delafossite CuRhO2 (R-3m, rhombohedral) was studied in DFT (PBEsol), where its D_calc equals 7.141 g/cm^3, its average nearest-neighbor distance ⟨d_NN⟩ equals 1.877 angstrom, its a-axis lattice constant equals 3.071 angstrom, its c lattice constant equals 16.95 angstrom and its average Cu-site bond length (2 nearest neighbors) equals 1.823 angstrom. In the lab, it shows a = 3.08, c = 17.09 Å. Within DFT (PBEsol), orthorhombic perovskite lanthanum manganese oxide (biaxial ε_∥ = +0.8%, (001) plane) is found to have a magnetic moment of 0.78 Bohr magnetons per atom. Within DFT (PBEsol), ruthenium monoarsenide (P63mc, hexagonal) is found to have a N(E) within ~0.2 eV of E_F of 0.568 states/eV per atom, a ⟨v_F⟩ of 5.077 10⁵ m/s and a ΔE relative to Pnma of 578.0 meV/atom. Within SevenNet-l3i5 (machine-learned potential), LaBiGa2O6 (P4/mmm) is found to have a c44 of 94.09 GPa, a VRH Poisson's ratio of 0.299, a longitudinal wave velocity of the polycrystalline aggregate of 6.035 km s⁻¹, a shear sound speed (polycrystalline) of 3.229 km s⁻¹ and a Debye temperature (elastic) of 469.9 K. Within rigid-ion Morse (force field), BaSrZr2O6 (Amm2, orthorhombic) (uniaxial [001] strain of +1%) (remark: doubtful) is found to have an E(ε) − E(0) of 1.035 meV/atom and an applied uniaxial stress (σ > 0 for tension) of 2.274 GPa. ZrTa3AlC5 (R3m, rhombohedral) (uniaxial [0001] strain of -1.5%) was studied in DFT (LDA), where its N(E) within ~0.2 eV of E_F equals 0.227 states/eV per atom, its E(ε) − E(0) equals 3.599 meV/atom and its applied uniaxial stress (σ > 0 for tension) equals -7.016 GPa. Within SevenNet-l3i5 (machine-learned potential), ordered Na0.5Li0.5Se (P63/mmc, hexagonal) is found to have a c44 of 3.79 GPa, a VRH Poisson's ratio of 0.406, a longitudinal wave velocity of the polycrystalline aggregate of 2.857 km s⁻¹, a shear sound speed (polycrystalline) of 1.136 km s⁻¹ and a Debye temperature (elastic) of 135.0 K. Within SevenNet-0 (machine-learned potential), LaLu5Al2O12 (Cm, monoclinic) is found to have a G_Hill of 59.68 GPa, a Young's modulus (Voigt–Reuss–Hill average) of 156.7 GPa, a VRH Poisson's ratio of 0.313, a longitudinal wave velocity of the polycrystalline aggregate of 5.199 km s⁻¹, a shear sound speed (polycrystalline) of 2.715 km s⁻¹ and a Debye temperature (elastic) of 385.4 K. In4AlGa3P6As2 (Pm, monoclinic) (biaxial ε_∥ = -0.8%, (001) plane) was studied in SevenNet-l3i5 (machine-learned potential), where its mean atomic volume equals 24.1 Å³ per atom. ordered ReS1.5Se0.5 (Cm, monoclinic) was studied in rev-vdW-DF2 (remark: doubtful: it includes the strain energy of another functional's geometry), where its ΔH_f equals -0.44 eV/atom. HfZr2TiO8 (Pmm2, orthorhombic) was studied in mBJ (remark: doubtful), where its orientationally averaged effective hole mass (harmonic average) equals 1.628 m₀. A two-dimensional (2D) nanosheet of ordered Mo0.5W0.5S2 (in-plane strain: +3%, biaxial) was studied in GFN1-xTB (tight binding) (remark: without LO-TO splitting), where its ω_max(Γ) equals 413 cm⁻¹. Ti7V (P-6m2) was studied in DFT (PBE), where its N(E) within ~0.2 eV of E_F equals 1.331 states/eV per atom. TiIrSi2 (P4/mmm, tetragonal) was studied in WC, where its N(E) within ~0.2 eV of E_F equals 0.537 states/eV per atom and its ⟨v_F⟩ equals 4.175 10⁵ m/s. FeSi-type ruthenium monosilicide (P213, cubic) was studied in DFT (PBE), where its a-axis lattice constant equals 4.736 angstrom, its D_calc equals 8.076 g/cm^3, its average nearest-neighbor distance ⟨d_NN⟩ equals 2.392 angstrom, its minimum distance from Ru to its nearest neighbors equals 2.392 angstrom and its longest Ru–neighbour distance in the first coordination sphere equals 2.901 angstrom. Experimentally, it has a = 4.706 Å and a density of 8.25 g/cm³ (FeSi type). Cd3PbSe4 (Amm2, orthorhombic) was studied in PET-OMat-S (machine-learned potential), where its mean atomic volume equals 32.5 Å³ per atom. Within DFT (PBE), bismuth orthoniobate (Cmmm, orthorhombic) is found to have a mean atomic volume of 14.5 Å³ per atom. When BiNbO4 (P-1) is measured, the volume is 13.55 Å³/atom (diffraction). Within DFT (LDA), GaAlPSb (P3m1) is found to have a mean atomic volume of 23.8 Å³ per atom. Within DFT (PBEsol), Ti4CN3 (Pm-3m, cubic) (at p = 7.5 GPa) is found to have an a-axis lattice constant of 4.191 angstrom, a D_calc of 5.540 g/cm^3 and an average nearest-neighbor distance ⟨d_NN⟩ of 2.095 angstrom. Within DFT (PBE), LaCrCo4 (Immm, orthorhombic) is found to have a ΔH_f of 0.11 eV/atom. SrBiO3 (P21/c, monoclinic) was studied in HSE06@PBE, where its computed band gap E_g equals 1.15 eV. Within DFT (PBE), YGaN2 (I41/amd) (on the lattice of YInN2) is found to have a computed direct band gap of 0.716 eV. Within DFT (PBEsol), rocksalt barium monotelluride (uniaxial [111] strain of -1.5%) is found to have an E(ε) − E(0) of 0.871 meV/atom and an applied uniaxial stress (σ > 0 for tension) of -0.432 GPa. Within DFT (r2SCAN), RuNiGe2 (P21, monoclinic) (remark: doubtful) is found to have a N(E) within ~0.2 eV of E_F of 0.179 states/eV per atom. CdZn3S4 (P3m1) was studied in PET-MAD-S 1.6 (machine-learned potential), where its mean atomic volume equals 20.9 Å³ per atom. CdHg2ZnS4 (Amm2, orthorhombic) was studied in DFT (PBEsol) (remark: doubtful: the gap is so narrow that the bands may be inverted), where its m_e* equals 0.05 m₀. Within PET-MAD-S 1.6 (machine-learned potential), GaAlNAs (R3m, rhombohedral) (uniaxial [0001] strain of +0.5%) is found to have a mean atomic volume of 16.1 Å³ per atom. Within GW (G0W0 from PBE), PbTiO3 (R3m) is found to have a computed band gap E_g of 3.85 eV. Within DFT (PBE), a two-dimensional (2D) nanosheet of nickelous chloride (in-plane strain: -1.2%, biaxial) is found to have a highest spin magnetic moment among all atomic sites of 1.455 Bohr magnetons, an E(ε) − E(0) of 2.207 meV/atom and a mean in-plane 2D stress (positive = tensile) of -0.876 N/m. Within MACE-MPA-0 (machine-learned potential), CsLiNb2O6 (R32) is found to have a mean atomic volume of 13.7 Å³ per atom. Mg2ZnO3 (P-3m1, trigonal) (biaxial ε_∥ = +1.2%, (0001) plane) was studied in DFT (r2SCAN), where its mean atomic volume equals 9.6 Å³ per atom. ordered Cd0.25Zn0.75Te (Amm2, orthorhombic) (uniaxial [001] strain of +2.4%) was studied in PBE+D3, where its computed direct band gap equals 0.860 eV.